Task: estimate the r2SCAN+rVV10 result for the (111) surface of fluorite-type CoSi2 in Fm-3m (15.3 Å film) (remark: doubtful: it includes the strain energy of another functional's geometry).
Answer: surface energy σ 1.91 J m⁻²

Q: What does HSE give for HfTi3O8 in I-42m?
A: The calculated band gap is 4.08 eV.

Task: estimate the PBE+D3(BJ) result for a selenium substitutional on oxygen (Se_O) in hafnium oxide in P-3m1 (substituted fraction x = 1/18) (remark: doubtful).
Answer: energy of substitution 3.52 eV

Q: What does GGA-PBE give for a neutral gallium-on-platinum antisite defect (Ga_Pt) in FeSi-type PtGa (32 atoms per supercell)?
A: The greatest distance moved by any host atom is 0.154 Å.

Q: What does GGA-PBE give for a silver substitutional on indium (Ag_In) (site 1 of 3) in Pt2In3Sn in R3m (dopant: Ag, 8.33%) (remark: doubtful: the k-mesh, or the interpolation on it, may be too coarse)?
A: The near-Fermi-level density of states (DOS, window half-width ≈ 0.4 eV) is 0.410 states/eV per atom.

Q: What does EAM (force field) give for the (100) face of TiW4 in C2/m (film thickness 19.2 Å)?
A: The surface energy σ is 3.16 J m⁻².

Q: What does PET-OMat-S (machine-learned potential) give for tungsten mononitride in P63mc?
A: The volume is 11.9 Å3/atom.
Experimentally, WN (P-6m2) has a volume of 10.23 Å³/atom (diffraction).

Task: estimate the GGA-PBE result for tellurium-I.
Answer: cell parameter a 4.473 Å, c-axis length 5.959 Å and density ρ 6.155 g/cm³
In the lab, it shows a = 4.456, c = 5.928 Å (293 K, selected value from a critical compilation) and a density of 6.24 g/cm³ (hexagonal-rhombohedral, 293 K).

Q: What does GGA-PBE give for a neutral nitrogen vacancy defect (Vac_N) (site 3 of 3) in Hf5N5O2 in C2/m (36 atoms per supercell)?
A: The near-Fermi-level density of states (DOS, window half-width ≈ 0.4 eV) is 0.123 states/eV per atom.

Q: What does LDA give for Zr6FeTeS in P-6?
A: The formation energy is -0.78 eV per atom.

Q: What does GGA-PBEsol give for the (010) face of calcium diantimonide in P21/m (film thickness 10.7 Å)?
A: The near-Fermi-level density of states (DOS, window half-width ≈ 0.2 eV) is 0.612 states/eV per atom.

Task: estimate the LDA result for As substituting for S (next to 2 Zr) in CaZrS3 in Pnma (1 in 24) (remark: doubtful: it includes the strain energy of another functional's geometry).
Answer: energy of substitution 2.64 eV

Q: What does GGA-PBE give for an atomically thin sheet of CdGeSe3 in R3m (1L)?
A: The near-Fermi-level density of states (DOS, window half-width ≈ 0.2 eV) is 0.528 states/eV per atom.

Q: What does GGA-PBEsol give for a cadmium substitutional on aluminum (Cd_Al) in Cr4GaAlC2 in P-6m2 (substituted fraction x = 1/4)?
A: The energy of substitution is 1.14 eV.

Task: estimate the revTPSS result for Ru8Ge2BP in I4mm (remark: doubtful: it includes the strain energy of another functional's geometry).
Answer: ΔE_mix vs. P4mm Ru4GeP and P4mm Ru4GeB 7.713 meV atom⁻¹

Task: estimate the GGA-PBEsol result for B substituting for C (site 3 of 3) in Si5C3Ge2 in R3m (16.7% B).
Answer: near-Fermi-level density of states (DOS, window half-width ≈ 0.4 eV) 0.215 states/eV per atom

Task: estimate the GGA-PBEsol result for a (110)-oriented film of nickel monoaluminide (about 8 Å thick, with platinum in place of the outermost aluminum).
Answer: vacuum work function 5.24 eV

Q: What does PBE+D3(BJ) give for Sn3MgO4 in Amm2?
A: The cell parameter a is 3.906 Å, the b is 7.546 Å, the c-axis length is 9.395 Å, the density ρ is 5.331 g/cm³, the mean nearest-neighbour distance is 2.111 Å and the average layer spacing d_avg is 4.697 Å.

Q: What does AM05 give for a neutral niobium vacancy defect (Vac_Nb) in Li2TaNbO6 in R3 (40-atom supercell, elemental reference states) (remark: doubtful: it includes the strain energy of another functional's geometry)?
A: The E_f is 16.58 eV.

Q: What does r²SCAN give for a bismuth substitutional on selenium (Bi_Se) in tiemannite (mercury selenide) (substituted fraction x = 1/16)?
A: The energy of substitution is 1.61 eV.

Task: estimate the GGA-PBE result for the (100) face of Cd2ZnS3 in I-4m2 (film thickness 8.1 Å).
Answer: VBM depth below vacuum 5.97 eV

Task: estimate the MACE-MPA-0 (machine-learned potential) result for tetragonal NaNbO3 in P4/mbm.
Answer: volume 12.5 Å3/atom
Experiment gives NaNbO3 (Pbcm) a volume of 11.88 Å³/atom (diffraction).

Q: What does PBE+D3(BJ) give for TaMo3S6Se2 in Imm2 (remark: doubtful)?
A: The near-Fermi-level density of states (DOS, window half-width ≈ 0.4 eV) is 0.241 states/eV per atom.

Task: estimate the SevenNet-0 (machine-learned potential) result for BaSn5 in P6/mmm.
Answer: formation energy -0.33 eV per atom